formula, symmetry, theory, remark, result, experiment
SrSc2Te4, Cmcm, r2SCAN+rVV10 shifted to the HSE06 gap, -, "n(0) 3.04; high-frequency relative permittivity 9.23; refractive index at 589 nm 3.76; double refraction at long wavelengths 0.074; double refraction for 589 nm light 0.155; E_onset (direct absorption, α = 1/μm) 1.42 eV", -
Ca2Ni3RhGe4, "P-4m2, tetragonal", r²SCAN, -, imaginary part of the interband dielectric function at 0.5 eV 56; imaginary part of the interband dielectric function at 0.75 eV 57; imaginary part of the interband dielectric function at 1 eV 46; imaginary part of the interband dielectric function at 1.25 eV 33; imaginary part of the interband dielectric function at 1.5 eV 25; imaginary part of the interband dielectric function at 2 eV 13, -
HfMnFe, "Imma, orthorhombic", r²SCAN, -, calculated SOC-corrected band gap 0.00 eV, -
Li2Ti2CoRhSi2, P-4m2, r2SCAN+SOC, -, valence-band spin-splitting energy 0.00 meV; CB spin splitting 0.00 meV; spin-splitting parameter α of the conduction band 0.09 eV Å, -
MgMnSc2O6, "R-3, rhombohedral", r2SCAN+U, -, V_zz(Mg) 0.68 ×10²¹ V/m²; EFG asymmetry parameter η at the Mg site 0.00; Mg quadrupolar coupling constant C_Q (absolute value) 3.25 MHz; highest nuclear quadrupole resonance frequency of magnesium 0.976 MHz; V_zz(Mn) -1.06 ×10²¹ V/m²; EFG asymmetry parameter η at the Mn site 0.00, -
K2PdI4, "I4/mmm, tetragonal", r2SCAN+rVV10, -, energy above the convex hull 37 meV/atom; cohesive energy (E_coh) 2.78 eV per atom; ρ 4.05 g/cc; formation enthalpy with spin-orbit coupling -1.033 eV per atom, -
NbWMo6, "P4/mmm, tetragonal", r²SCAN, -, incompressibility 265 GPa, -
Gd2OSe2, "Pnma, orthorhombic", r²SCAN, -, hole effective mass along the a axis 0.86 m_0; hole effective mass along c 1.3 m_0; b-axis hole effective mass 2.5 m_0, -
LaNi2Pt3, "P6/mmm, hexagonal", r²SCAN, -, density of electronic states at ε_F 0.76 per eV per atom, -
SrCaMgAsP, "Cmc21, orthorhombic", r2SCAN+rVV10, -, V_zz(Sr) 4.08 ×10²¹ V/m²; EFG asymmetry parameter η at the Sr site 0.42; Sr quadrupolar coupling constant C_Q (absolute value) 30.1 MHz; highest nuclear quadrupole resonance frequency of strontium 4.94 MHz; V_zz(Ca) 1.94 ×10²¹ V/m²; EFG asymmetry parameter η at the Ca site 0.34, -
Zr8C5, "R-3m, rhombohedral", r²SCAN, -, shortest Zr–C distance 2.29 Å, -
Y3Mg3Pt2Cu, "P-62m, hexagonal", r²SCAN, -, density of electronic states at ε_F 0.75 per eV per atom, -
K2PaI2Br4, "C2/m, monoclinic", r2SCAN+rVV10, -, calculated energy gap 1.17 eV, -
In2S3, "R-3, rhombohedral", r²SCAN, -, cell volume per atom 23.1 Å^3/atom, In2S3 (R-3c): volume = 21.83 Å³/atom (diffraction)
YMoSi, "Pnma, orthorhombic", r²SCAN, -, mean imaginary part of the interband dielectric function from 800 to 2500 nm 26, -
Li-natrolite (Li2Al2Si3O10·2H2O), -, r²SCAN, -, splitting of the top two valence bands 0.00 eV, -
LaNi5Si3, "Cmcm, orthorhombic", r²SCAN, -, imaginary part of the interband dielectric function at 3 eV 9.8; imaginary part of the interband dielectric function at 5 eV 8.3, -
BaCaZnS3, "Cmcm, orthorhombic", r²SCAN, elastically unstable, elastic modulus c44 -6.2 GPa; elastic modulus c55 32.0 GPa; elastic modulus c66 36.7 GPa, -
RuZnSb6, C2/m, r2SCAN+rVV10, -, DOS at E_F with SOC 0.44 per eV per atom, -
Ba2MgIn2Sb4, "C2/m, monoclinic", r2SCAN+rVV10, -, CIE L* 72; CIELAB a* -3; CIE 1976 b* coordinate -2; C* value in CIELAB color space 4, -
Rb2CuVI6, "C2, monoclinic", r2SCAN+U+rVV10, -, occupation n_5p per I atom 5.5; VBM-referenced center of mass of the occupied I 5p partial DOS -2.19 eV, -
FrFe(SO4)2, P-3, r2SCAN+U, -, in-plane (ab) hole effective mass 14 m_0; hole effective mass along c 7.0 m_0, -
RbAgCeBr6, "P-31c, trigonal", r2SCAN+rVV10 shifted to the HSE06 gap, -, "calculated absorption onset relative to the band gap 0.09 eV; E_onset (direct absorption, α = 10/μm) 2.02 eV; α_direct at λ = 589 nm 25 per μm; ideal solar cell efficiency η (thickness L = 0.5 μm, direct absorption) 16.3 %", -
Ba6HfO8, "Fm-3m, cubic", r2SCAN+SOC, -, valence-band spin-splitting energy 0.00 meV; valence-band linear Rashba/Dresselhaus spin-splitting coefficient 0.00 eV Å; CB spin splitting 0.00 meV; spin-splitting parameter α of the conduction band 0.00 eV Å, -
Sc11Ir4Al9, "Cmmm, orthorhombic", r²SCAN, -, 400–700 nm absorption cross section per volume of a sphere in water in the small-particle limit 16 μm²/μm³; 700–1350 nm absorption cross section per volume of a sphere in water in the small-particle limit 5.4 μm²/μm³, -
LiSr2PuO6, "P21/c, monoclinic", r²SCAN, -, cell volume per atom 13.5 Å^3/atom, -
La5Si3O, I4/mcm, r²SCAN, -, occupation n_5d per La atom 2.0; occupied La 5d band center relative to the Fermi level -2.15 eV; occupation n_4f per La atom 0.2; occupied La 4f band center relative to the Fermi level -1.98 eV; occupation n_3p per Si atom 2.9; occupied Si 3p band center relative to the Fermi level -1.87 eV, -
Tm6FeSb2, P-62m, r2SCAN+rVV10, -, 400–700 nm absorption cross section per volume of a sphere in water in the small-particle limit 17 μm²/μm³; 700–1350 nm absorption cross section per volume of a sphere in water in the small-particle limit 6.5 μm²/μm³, -
PdPtAgBi, "F-43m, cubic", r²SCAN, -, density of electronic states at ε_F 0.43 per eV per atom, -
C15H14N2O6, "P-1, triclinic", r2SCAN+SOC, -, valence-band spin-splitting energy 0.00 meV; valence-band linear Rashba/Dresselhaus spin-splitting coefficient 0.00 eV Å; CB spin splitting 0.00 meV; spin-splitting parameter α of the conduction band 0.00 eV Å, -
C6H9NO3, "Pca21, orthorhombic", r2SCAN+rVV10, -, V_zz(N) -8.03 ×10²¹ V/m²; EFG asymmetry parameter η at the N site 0.33; N quadrupolar coupling constant C_Q (absolute value) 3.97 MHz; highest nuclear quadrupole resonance frequency of nitrogen 3.31 MHz, -
Sc3Ni8Pt, "R3m, rhombohedral", r²SCAN, -, mean Bader effective charge Q_B of Sc 1.57 e; mean Bader effective charge Q_B of Ni -0.46 e; mean Bader effective charge Q_B of Pt -1.01 e, -